At the PBE+SOC level, a sheet of SbNbC2 (-2.4% uniaxial strain in its plane, at right angles to a shortest lattice vector) shows a mh* (harmonic average over directions) of 0.602 m_e.
At the LDA level, trigonal Mg₂HgO₃ (P3̄m1, trigonal) (remark: doubtful) shows a mh* (harmonic average over directions) of 1.403 m_e.
At the PBEsol level, rhombohedral strontium metagermanate (SrGeO₃) (R32, rhombohedral) (remark: doubtful) shows a mh* (harmonic average over directions) of 2.268 m_e.
According to PBE, GeSiO4 (P-3m1) (remark: doubtful) has a mh* (harmonic average over directions) of 1.966 m_e.
According to PBEsol, Ag2TaNbO6 (R3) has a mh* (harmonic average over directions) of 1.658 m_e.
At the r2SCAN level, TaNbO5 (Pmc21) (-1.5% biaxial strain in the (010) plane) (remark: doubtful) shows a mh* (harmonic average over directions) of 3.840 m_e.
According to PBE+D3, B1 potassium bromide (pressurized to 1 GPa) has a mh* (harmonic average over directions) of 1.306 m_e.
At the PBEsol level, Cd2Zn2S3Se (P3m1) shows a mh* (harmonic average over directions) of 0.309 m_e.
At the PBE level, rhombohedral AlIn₃O₆ (R3, rhombohedral) (remark: doubtful) shows a mh* (harmonic average over directions) of 2.555 m_e.
According to PBEsol, trigonal AlBN₂ (P3m1, trigonal) has a mh* (harmonic average over directions) of 0.830 m_e.
According to PBE+D3(BJ), 3R-MoS2 (R3m) (-1% biaxial strain in the (0001) plane) has a mh* (harmonic average over directions) of 0.738 m_e, a total energy per atom referenced to zero strain of 3.312 meV atom⁻¹ and a mean in-plane stress (negative in compression) of -2.931 GPa. As measured, unstrained MoS2 (2H, P63/mmc) has a hole mass of 0.8 m_e (in the basal plane, 20 K, ARPES).
At the PBEsol level, rhombohedral Al₅P₃As₂ (R3m, rhombohedral) shows a mh* (harmonic average over directions) of 0.342 m_e.
At the PBEsol level, In2GaAlO6 (Cm) (+2% biaxial strain in the (001) plane) (remark: doubtful) shows a mh* (harmonic average over directions) of 2.598 m_e.
At the GFN1-xTB (tight binding) level, hexagonal WMo₃S₈ (P6̄m2, hexagonal) (remark: doubtful: it relaxed to a cell whose proportions differ from the given one's by over 8%) shows a mh* (harmonic average over directions) of 0.862 m_e.
At the PBEsol level, GeSi3O8 (P3) (+0.8% uniaxial strain along [0001]) shows a mh* (harmonic average over directions) of 1.910 m_e, a total energy per atom referenced to zero strain of 0.616 meV atom⁻¹ and a uniaxial normal stress (compression negative) of 1.579 GPa.
According to r2SCAN, trigonal SnPbS₄ (P3m1, trigonal) has a mh* (harmonic average over directions) of 1.497 m_e.